Calculated properties

We ran r2SCAN+SOC on SrMgZnGa2 [I-4m2, #119] ((110) biaxial strain, ε = +1.5%) and found that its cell volume per atom is 22.4 Å³ per atom.

When Sc4Se3SCl4 [Fmm2, #42] ((001)-plane biaxial strain: +2%, cell clamped out of plane) is calculated with HSE06+D3(BJ), the computed smallest direct gap is 2.659 eV, the total energy per atom referenced to zero strain is 8.222 meV atom⁻¹ and the mean biaxial stress (tension positive) is 2.702 GPa.

When MoRu3Al2 [P4/mmm, #123] is calculated with optPBE-vdW, the cell volume per atom is 14.1 Å³ per atom.

When BeHgCd2S4 [R3m, #160] is calculated with SevenNet-l3i5 (machine-learned potential), the Hill-averaged shear modulus GH is 7.25 GPa, the Hill-averaged Young's modulus is 20.86 GPa, the elastic tensor component C11 is 59.55 GPa, the elastic tensor component C12 is 55.73 GPa, the elastic tensor component C13 is 42.23 GPa and the elastic tensor component C33 is 116.7 GPa.

We ran HISS on ordered In0.8Al0.2N [R3m, #160] and found that its cell volume per atom is 14.1 Å³ per atom.

When ZrTi2Ni3Si3 [P3m1] (+1.5% biaxial strain in the (0001) plane) is calculated with GGA-PBEsol, the computed smallest direct gap is 0.991 eV.

When CuAlTe2 [R3m] (+1.5% uniaxial strain along [1-100]) is calculated with r²SCAN, the D(E) averaged from about 0.2 eV below to about 0.2 eV above EF is 0.056 states/eV per atom, the total energy per atom referenced to zero strain is 1.245 meV atom⁻¹ and the uniaxial stress (+ tensile, − compressive) is 0.970 GPa.

When CdSc2O4 [Fd-3m, #227] is calculated with GGA-PBEsol, the polycrystalline Poisson's ratio ν (Hill average) is 0.333, the polycrystalline longitudinal sound velocity is 6.838 km s⁻¹, the transverse wave speed cT in a polycrystalline solid is 3.423 km s⁻¹ and the Debye temperature from elastic wave velocities is 488.3 K.

When MgLu2SiO6 [I4/m, #87] is calculated with MS-PBEl, the reciprocal of the direction-averaged inverse hole effective mass is 2.152 m0.

When SrBi2ZrO6 [R3, #146] (2 GPa) is calculated with TM, the cell volume per atom is 15.3 Å³ per atom.

We ran r²SCAN on ZrNiCuSi2 [I-4m2] and found that its ab-plane electron-phonon resistivity at 300 K is 12.30 μΩ-cm, its phonon contribution to the c-axis resistivity at 300 K is 12.40 μΩ-cm, its electron-phonon coupling parameter is 0.176 and its electron mean free path at 300 K is 14.56 nm.

When PtS2Cl2 [C2/m, #12] is calculated with PET-MAD-S 1.6+D3(BJ) (machine-learned potential) (remark: without LO-TO splitting), the highest-frequency Γ mode without LO–TO splitting is 428 cm⁻¹.

When AgAlSe2 (silver aluminum diselenide) [P-4m2, #115] is calculated with GGA-PBEsol, the computed Eg is 0.66 eV. Experiment gives AgAlSe2 (I-42d) a band gap of 2.55 eV.

We ran GGA-PBEsol on Al5P4As [I-4] (remark: without LO-TO splitting) and found that its highest-frequency Γ mode without LO–TO splitting is 430 cm⁻¹.

When Ge5Si [Imm2, #44] is calculated with r²SCAN (remark: without LO-TO splitting), the highest-frequency Γ mode without LO–TO splitting is 395 cm⁻¹.

When HfV2N3 [P-6m2] is calculated with MS2, the E_form is -1.27 eV/atom.

When V4InGeN2 [P-6m2, #187] is calculated with PET-OMat-S (machine-learned potential), the bulk modulus B0 is 160 GPa.

When Rb2MgSnSe4 [I-4, #82] is calculated with HSE, the computed smallest direct gap is 2.807 eV.

When ordered Cd0.5Zn0.5Te [Pmm2, #25] is calculated with HISS, the computed Eg is 2.15 eV.

When ZrTa2W3 [P4/mmm, #123] is calculated with r²SCAN, the ab-plane electron-phonon resistivity at 300 K is 11.95 μΩ-cm, the phonon contribution to the c-axis resistivity at 300 K is 29.16 μΩ-cm, the electron-phonon coupling parameter is 0.656 and the electron mean free path at 300 K is 5.209 nm.

We ran vdW-DF2 on ordered Mg0.5Hg0.25Zn0.25Te0.5S0.5 [Fmm2, #42] and found that its cell volume per atom is 30.0 Å³ per atom.

When ordered Cd0.25Hg0.5Zn0.25Te [R3m, #160] is calculated with GGA-PBEsol, the lowest Γ-point phonon frequency excluding acoustic modes (imaginary reported as negative) is 19.20 cm⁻¹ and the in-plane (⊥ c) lattice thermal conductivity at 300 K is 1.930 W/(m K).

We ran HSE on Ti3Mn [Immm] (at 6 GPa) and found that its cell volume per atom is 14.5 Å³ per atom.

We ran BEEF-vdW on TiSe (titanium(II) selenide) [P-6m2, #187] and found that its cell volume per atom is 17.4 Å³ per atom. Experimentally, TiSe (P63/mmc) has a volume of 17.06 Å³/atom (diffraction).

We ran GGA-PBEsol on Ca3MnCuO5 [Imm2, #44] and found that its cell volume per atom is 12.0 Å³ per atom.

We ran RS-DDH on Cs2Cd2SSe2 [C2/m, #12] ((100)-plane biaxial strain: +2%, cell clamped out of plane) and found that its computed Eg is 2.85 eV.

We ran GGA-PBEsol on AgZn2GaTe4 [I-42m, #121] and found that its lowest Γ-point phonon frequency excluding acoustic modes (imaginary reported as negative) is 41.87 cm⁻¹.

We ran r²SCAN on VMo2 [P-3m1] and found that its ab-plane electron-phonon resistivity at 300 K is 5.871 μΩ-cm, its phonon contribution to the c-axis resistivity at 300 K is 4.486 μΩ-cm, its electron-phonon coupling parameter is 0.249 and its electron mean free path at 300 K is 15.43 nm.

When LuNbO4 (lutetium orthoniobate) [P2_1/c, #14] is calculated with GGA-PBEsol, the cell volume per atom is 12.6 Å³ per atom.

We ran PBEsol0 on RbCa2BO3Br2 [R32, #155] and found that its computed Eg is 6.08 eV.

When Ba3SSe2 [Immm, #71] is calculated with r²SCAN, the static dielectric constant is 12.8.

When alpha-antimony tritelluride (+2.4% [11-20]/[0001] shear strain) is calculated with r2SCAN+D4+SOC (remark: doubtful: the gap is so narrow that the bands may be crossed or inverted), the computed smallest direct gap is 0.103 eV.